{"compound": "nickel disilicide", "space_group": "Fm-3m", "system": "uniaxial strain ε = +1% along [111]", "method": "GFN1-xTB (tight binding)", "remark": "without LO-TO splitting", "ω_max(Γ) [1/cm]": 193}
{"compound": "zinc-blende mercury oxide", "method": "PBE", "remark": "without LO-TO splitting", "ω_max(Γ) [1/cm]": 180}
{"compound": "CdZnSSe", "space_group": "P3m1", "method": "PBE", "remark": "without LO-TO splitting", "ω_max(Γ) [1/cm]": 264}
{"compound": "TaSi₃C₄", "space_group": "P3m1", "method": "PET-OMat-S (machine-learned potential)", "remark": "without LO-TO splitting", "ω_max(Γ) [1/cm]": 844}
{"compound": "BaSnHf₂O₆", "space_group": "P4/mmm", "method": "MACE-MPA-0 (machine-learned potential)", "remark": "without LO-TO splitting", "ω_max(Γ) [1/cm]": 766}
{"compound": "Al3PAs2", "space_group": "Imm2", "system": "+2% uniaxial strain along [010]", "method": "PBEsol", "remark": "without LO-TO splitting", "ω_max(Γ) [1/cm]": 409}
{"compound": "4H-germanium", "experimental value": "Ge (diamond type, Fd-3m): highest zone-centre phonon = 301 cm⁻¹ (Raman scattering)", "method": "PET-OMat-S (machine-learned potential)", "remark": "without LO-TO splitting", "ω_max(Γ) [1/cm]": 277}
{"compound": "cubic CaMoO₃", "method": "PET-OMAD-S (machine-learned potential)", "remark": "without LO-TO splitting", "ω_max(Γ) [1/cm]": 685}
{"compound": "Al₃P₂As", "space_group": "P3m1", "method": "PBE", "remark": "without LO-TO splitting", "ω_max(Γ) [1/cm]": 427}
{"compound": "CsCl-type LiAg", "space_group": "Pm-3m", "system": "uniaxial strain ε = +1% along [110]", "method": "PBEsol", "remark": "without LO-TO splitting", "ω_max(Γ) [1/cm]": 343}
{"compound": "SnSi5", "space_group": "P3m1", "system": "+1% biaxial strain in the (0001) plane, other dimensions held", "method": "GFN1-xTB (tight binding)", "remark": "without LO-TO splitting", "ω_max(Γ) [1/cm]": 457}
{"compound": "In₂GaP₃", "space_group": "Cc", "method": "PBE", "remark": "without LO-TO splitting", "ω_max(Γ) [1/cm]": 343}
{"compound": "Sr₃Hf₂TaO₉", "space_group": "P4/mmm", "method": "MACE-MPA-0 (machine-learned potential)", "remark": "without LO-TO splitting", "ω_max(Γ) [1/cm]": 739}
{"compound": "hcp metallic lithium", "system": "biaxial ε_∥ = +1.2%, (11-20) plane", "method": "optB88-vdW", "remark": "without LO-TO splitting", "ω_max(Γ) [1/cm]": 308}
{"compound": "Zn₂PBr", "system": "sheet", "method": "RPBE", "remark": "without LO-TO splitting", "ω_max(Γ) [1/cm]": 341}
{"compound": "InGa₂N₂Sb", "space_group": "I-4m2", "method": "PET-OMat-S (machine-learned potential)", "remark": "without LO-TO splitting", "ω_max(Γ) [1/cm]": 461}
{"compound": "3R-MoS2", "space_group": "R3m", "system": "+2.4% uniaxial strain along [11-20]", "experimental value": "unstrained MoS2 (P63/mmc): highest zone-centre phonon = 470 cm⁻¹ (300 K, infrared reflectivity)", "method": "PBE+D3(BJ)", "remark": "without LO-TO splitting", "ω_max(Γ) [1/cm]": 459}
{"compound": "GaAlAs₂", "space_group": "P3m1", "system": "biaxial ε_∥ = -2.4%, (0001) plane", "method": "PBEsol", "remark": "without LO-TO splitting", "ω_max(Γ) [1/cm]": 370}
{"compound": "MgCd₂SeTe₂", "space_group": "P3m1", "method": "r2SCAN", "remark": "without LO-TO splitting", "ω_max(Γ) [1/cm]": 296}
{"compound": "Al4AsP3", "space_group": "P-43m", "method": "PBEsol", "remark": "without LO-TO splitting", "ω_max(Γ) [1/cm]": 423}
{"compound": "InPt2", "space_group": "Fd-3m", "method": "PBE", "remark": "without LO-TO splitting", "ω_max(Γ) [1/cm]": 229}
{"compound": "PtNi₂TeO₆", "space_group": "R3", "method": "PBE", "remark": "without LO-TO splitting", "ω_max(Γ) [1/cm]": 534}
{"compound": "silver orthoarsenate", "space_group": "P-43n", "method": "r2SCAN", "remark": "without LO-TO splitting", "ω_max(Γ) [1/cm]": 781}
{"compound": "AlB2-type ZrB2", "space_group": "P6/mmm", "method": "PBEsol", "remark": "without LO-TO splitting", "ω_max(Γ) [1/cm]": 790}
{"compound": "rock-salt zinc telluride", "system": "lattice parameters set to MnTe values", "experimental value": "unstrained ZnTe (zinc blende, F-43m): highest zone-centre phonon = 177 cm⁻¹ (single crystal, 300 K, off-resonance Raman)", "method": "LDA", "remark": "without LO-TO splitting", "ω_max(Γ) [1/cm]": 97}
{"compound": "rubidium auride", "space_group": "Pm-3m", "method": "PBE", "remark": "without LO-TO splitting", "ω_max(Γ) [1/cm]": 60}
{"compound": "HfZrMo₂O₈", "space_group": "P2/m", "method": "CHGNet 0.3.0+D3(BJ) (machine-learned potential)", "remark": "without LO-TO splitting", "ω_max(Γ) [1/cm]": 625}
{"compound": "tin carbide", "space_group": "P6₃mc", "method": "PBEsol", "remark": "without LO-TO splitting", "ω_max(Γ) [1/cm]": 650}
{"compound": "Fe₂CoPd", "space_group": "P4/mmm", "method": "PBE", "remark": "without LO-TO splitting", "ω_max(Γ) [1/cm]": 252}
{"compound": "Hf₃Si₃N₈", "space_group": "R3", "method": "PET-OMat-S (machine-learned potential)", "remark": "without LO-TO splitting", "ω_max(Γ) [1/cm]": 899}
{"compound": "rock-salt NbC", "space_group": "Fm-3m", "experimental value": "zone-centre TO phonon = 17 THz (zone-centre optical mode, TO and LO not distinguished)", "method": "SCAN", "remark": "without LO-TO splitting", "ω_max(Γ) [1/cm]": 521}
{"compound": "NiCuAl2", "space_group": "P4/mmm", "method": "PBE", "remark": "without LO-TO splitting", "ω_max(Γ) [1/cm]": 343}